Task: estimate the WC result for VMnFe₄ [F4̄3m] (keeping the VMoFe₄ lattice) (remark: doubtful).
Answer: mean density of states in a window of roughly ±0.2 eV centred on E_F 0.942 states/eV per atom, spin polarisation of the electronic states near the Fermi level -18.45 % and largest single-site spin moment (m_max) 3.483 μB

Task: estimate the r²SCAN+rVV10 result for PdGeSe₄ [P2/m].
Answer: theoretical bandgap 0.00 eV

Q: What does PET-OMat-S (machine-learned potential) give for TiV2CrN4 [Cmmm]?
A: The E_form is -1.06 eV atom⁻¹.

Q: What does MS-B86bl give for TiC [P6̄m2]?
A: The E_form is -0.20 eV atom⁻¹.
Experiment gives TiC (NaCl type, Fm-3m) a formation enthalpy of -185 kJ/mol (298 K).

Task: estimate the MACE-MPA-0 (machine-learned potential) result for Ta₆WMo₅ [Immm].
Answer: arithmetic mean of the Voigt and Reuss shear moduli 79.80 GPa, Young's modulus (Voigt–Reuss–Hill average) 218.3 GPa, ν (Hill average) 0.368, polycrystalline longitudinal elastic wave velocity v_l 5.164 km s⁻¹, S-wave velocity of the polycrystalline material 2.362 km s⁻¹ and θ_D from the mean sound velocity 308.7 K

Q: What does MS-PBEl give for BaSrRu₂O₆ [Imm2]?
A: The mean density of states in a window of roughly ±0.2 eV centred on E_F is 0.244 states/eV per atom, the spin polarisation of the electronic states near the Fermi level is -86.31 % and the largest single-site spin moment (m_max) is 1.375 μB.

Task: estimate the SOGGA result for Fe2Pd2Ni3 [C2/m] (+0.8% biaxial strain in the (001) plane).
Answer: magnetic moment per atom 1.18 μB per atom

Task: estimate the GGA-PBEsol result for Na₂SiSe₃ [Cmc2₁].
Answer: hole effective mass (harmonic mean over directions) 0.984 m0

Task: estimate the HSEsol result for Fe₃Co₄Mn₃ [P3m1] (keeping the Fe₃Co₄Pd₃ lattice).
Answer: magnetic moment per atom 2.87 μB per atom

Task: estimate the r²SCAN result for Sn3GeTe4 [P2/c] (-1.5% uniaxial strain along [001]).
Answer: maximum first-shell bond length around tin 3.384 angstrom and average strain perpendicular to the loading direction 0.356 %

Q: What does r²SCAN-L give for ReTe₂Cl₁₂ [P1̄] ([001] axis strained uniaxially by -2.4%)?
A: The largest single-site spin moment (m_max) is 2.215 μB.

Task: estimate the LDA result for AgGa2S3Cl [Cm].
Answer: V/N 21.5 Å³ per atom

Q: What does PET-OMAD-S (machine-learned potential) give for Pt₂Sn₅ [R3̄m]?
A: The E_form is -0.36 eV atom⁻¹.

Task: estimate the optPBE-vdW result for ZrMn₆GaSn₅ [P6̄m2].
Answer: V/N 17.1 Å³ per atom

Q: What does PBEsol+D3(BJ) give for SrMgSi [Pnma] ([100] axis strained uniaxially by +2%)?
A: The theoretical bandgap is 0.00 eV.

Task: estimate the TPSS result for tetragonal perovskite KNbO₃ (+1.8% [110]/[001] shear strain) (remark: doubtful: the cells may differ in a second way, such as a distortion that only some of them made, so their differences needn't come from the stated change).
Answer: conduction-band effective mass 0.52 m0

Task: estimate the HSE result for CdCoF5 [Immm] (spins ferromagnetic).
Answer: magnetic moment per atom 0.57 μB per atom

Task: estimate the GGA-PBEsol result for Cu₄Ge₂TeSSe₄ [Cm] (-3% biaxial strain parallel to (010)).
Answer: energy difference ΔE with respect to the unstrained lattice 15.27 meV per atom and average of the two in-plane principal stresses (tension taken as positive) -3.680 GPa

Q: What does r²SCAN give for Cu₄P₂O₉ [Pnma]?
A: The mass per unit volume is 4.486 g/cm^3, the mean NN distance is 1.652 angstrom, the lattice parameter along the a axis is 8.083 angstrom, the unit cell dimension b is 6.218 angstrom, the cell length c is 13.55 angstrom and the mean bond length between the Cu site and its 5 nearest neighbours is 2.031 angstrom.
Measurements on Cu4P2O9 (Pnma) find a = 8.088, b = 6.27, c = 13.384 Å (single crystal, 293 K, single-crystal X-ray diffraction, on the paper's own axes).

Task: estimate the SCAN+rVV10 result for Cu₈Pb [I4/mmm].
Answer: theoretical bandgap 0.00 eV

Q: What does GLLB-SC give for CdP2 [Pna21] (+2% biaxial strain in the (100) plane)?
A: The hole effective mass (harmonic mean over directions) is 0.583 m0.

Task: estimate the GGA-PBEsol result for CoNi₄Cu₃ [P2/m] (+2% biaxial strain parallel to (001)).
Answer: magnetic moment per atom 0.42 μB per atom

Q: What does HSE give for YAu2Sn2 [P4/nmm] (on the lattice of YCu2Sn2)?
A: The mean density of states in a window of roughly ±0.2 eV centred on E_F is 0.287 states/eV per atom.

Q: What does r²SCAN+D3(BJ) give for HfPt₂S₆ [P3̄1m]?
A: The conduction-band effective mass is 1.01 m0.

Q: What does LDA (VWN) give for CrAu₂ [I4/mmm]?
A: The mean density of states in a window of roughly ±0.4 eV centred on E_F is 0.727 states/eV per atom and the largest single-site spin moment (m_max) is 3.270 μB.

Task: estimate the GGA-PBE result for Nb₃Ni₂Si [Fd3̄m].
Answer: lattice parameter along the a axis 11.22 angstrom

Q: What does r²SCAN give for PbSnTe2 [P-1] (P-1 order)?
A: The relative energy vs. C2/m ordering is 0.788 meV per atom.

Q: What does GAM give for SrSiO₃ [Pm3̄m]?
A: The V/N is 10.2 Å³ per atom.
Experiment gives SrSiO3 (C2/c) a volume of 14.87 Å³/atom (293 K, diffraction).

Q: What does HSE give for Ba₂TaTiO₆ [P4/mmm]?
A: The compression modulus is 184 GPa.

Task: estimate the mTASK result for SrSnO3 [Imma] (+2.4% uniaxial strain along [010]).
Answer: conduction-band effective mass 0.32 m0

Task: estimate the GGA-PBEsol result for Li₃VS₃Te [R3m].
Answer: ε_s 4.8

Task: estimate the r²SCAN result for Cd5S2Se3 [I4/mmm] (remark: doubtful: the gap is so narrow that the bands may be crossed or inverted).
Answer: theoretical bandgap 0.13 eV